Computed values

## AgGaP2S6 (No. 13)
HSE06 results
calculated band gap: 2.38 eV

## Cs2Pt3S4 (Fmmm)
r2SCAN+rVV10 results
volume: 26.2 Å³ per atom
experiment: volume 26.22 Å³/atom (diffraction)

## Rh2Te (No. 63)
PBE results
net magnetic moment: 0.00 μB per atom

## SbTeF (No. 38)
r2SCAN+D4 results
net magnetic moment: 0.00 μB per atom